BaCo(PO4)F (P212121): calculated and measured properties

Volume
- calculated, r²SCAN+U+rVV10: 12.99 Å³/atom
- calculated, r²SCAN+U: 13.23 Å³/atom
- expt.: 13.10 Å³/atom (120 K, diffraction)